According to r2SCAN+U+rVV10, the cobalt iron oxide Co$_{9}$FeO$_{20}$ in #2 has a net magnetic moment μ of 0.0 Bohr magnetons per atom.
According to r2SCAN+rVV10, BaSi2O2N2 in Pbcn has a net magnetic moment μ of 0.0 Bohr magnetons per atom.
In the lab, Fe2AlB2 (Cmmm) shows a saturation moment per atom of 0.5 μB (orthorhombic AlFe2B2 type, powder, SQUID magnetometry). According to DFT-r2SCAN, the iron aluminum boride Fe$_{2}$AlB$_{2}$ in #65 has a net magnetic moment μ of 0.6 Bohr magnetons per atom.
According to DFT-r2SCAN, Fe4AlGe in P3m1 has a net magnetic moment μ of 1.6 Bohr magnetons per atom.
According to DFT-r2SCAN, ordered TiGe$_{0.5}$Si$_{0.5}$ in #11 has a net magnetic moment μ of 0.0 Bohr magnetons per atom.
According to DFT-r2SCAN, the iron cobalt boride FeCoB$_{2}$ in #11 has a net magnetic moment μ of 0.0 Bohr magnetons per atom.
At the DFT-r2SCAN level, Cu4Mo5O17 in P-1 shows a net magnetic moment μ of 0.0 Bohr magnetons per atom.
According to HSEsol, ordered Ga$_{0.25}$Al$_{0.75}$Sb in #215 has a net magnetic moment μ of 0.0 Bohr magnetons per atom.
At the r2SCAN+rVV10 level, CaSnSe2 in P4/mmm shows a net magnetic moment μ of 0.0 Bohr magnetons per atom.
At the r2SCAN+rVV10 level, potassium hexahydroxoplumbate(IV) in #148 shows a net magnetic moment μ of 0.0 Bohr magnetons per atom.
According to rev-vdW-DF2, ordered Sn$_{0.5}$Ge$_{0.5}$Se in #26 has a net magnetic moment μ of 0.0 Bohr magnetons per atom.
According to DFT-r2SCAN, β-magnesium molybdate has a net magnetic moment μ of 0.0 Bohr magnetons per atom.
At the DFT-r2SCAN level, BaRh12Si6 in R-3m shows a net magnetic moment μ of 0.0 Bohr magnetons per atom.
At the r2SCAN+rVV10 level, SiAsS in P-1 shows a net magnetic moment μ of 0.0 Bohr magnetons per atom.
According to DFT-r2SCAN, the titanium indium oxide Ti$_{6}$In$_{2}$O in #12 has a net magnetic moment μ of 0.0 Bohr magnetons per atom.
At the optB86b-vdW level, the strontium copper arsenide SrCu$_{6}$As$_{4}$ in #139 shows a net magnetic moment μ of 0.0 Bohr magnetons per atom.
At the r2SCAN+rVV10 level, monoclinic NaSbS2 in C2/c shows a net magnetic moment μ of 0.0 Bohr magnetons per atom.
According to DFT-r2SCAN, In$_{2}$GeTe in #122 has a net magnetic moment μ of 0.0 Bohr magnetons per atom.
According to r2SCAN+rVV10, the copper mercury telluride CuHgTe$_{2}$ in #122 has a net magnetic moment μ of 0.0 Bohr magnetons per atom.
At the DFT-r2SCAN level, the Ca-Zn compound Ca$_{3}$Zn in #63 (remark: the magnetic order is undecided) shows a net magnetic moment μ of 0.1 Bohr magnetons per atom.
According to PBE0, Ca$_{5}$(BO$_{3}$)$_{3}$Br in #20 has a net magnetic moment μ of 0.0 Bohr magnetons per atom.
According to r2SCAN+U, the strontium gadolinium copper oxide Sr$_{2}$GdCu$_{3}$O$_{7}$ in #47 has a net magnetic moment μ of 0.0 Bohr magnetons per atom.
At the r2SCAN+rVV10 level, the calcium lead telluride CaPb$_{3}$Te$_{4}$ in #166 shows a net magnetic moment μ of 0.0 Bohr magnetons per atom.
At the DFT-r2SCAN level, Li$_{2}$BeGeSe$_{4}$ in #82 shows a net magnetic moment μ of 0.0 Bohr magnetons per atom.
According to DFT-r2SCAN, the chromium titanium selenide Cr$_{2}$TiSe$_{4}$ in #12 has a net magnetic moment μ of 1.1 Bohr magnetons per atom.
According to DFT-r2SCAN, the Ti-Co-Ni compound Ti$_{2}$CoNi in #123 has a net magnetic moment μ of 0.0 Bohr magnetons per atom.
According to r2SCAN+rVV10, stibnite antimony trisulfide in #62 has a net magnetic moment μ of 0.0 Bohr magnetons per atom.
At the DFT-PBEsol level, the Sc-Mo compound Sc$_{2}$Mo in #129 shows a net magnetic moment μ of 0.0 Bohr magnetons per atom.
At the r2SCAN+rVV10 level, Ti4NbTe8 in C2/m (remark: the magnetic order is undecided) shows a net magnetic moment μ of 0.2 Bohr magnetons per atom.
According to r2SCAN+rVV10, VSe5 in Cmcm has a net magnetic moment μ of 0.0 Bohr magnetons per atom.
According to DFT-HSE06, the rubidium indium sulfide RbIn$_{5}$S$_{8}$ in #12 has a net magnetic moment μ of 0.0 Bohr magnetons per atom.
At the DFT-r2SCAN level, NaCl-type cadmium selenide shows a net magnetic moment μ of 0.0 Bohr magnetons per atom.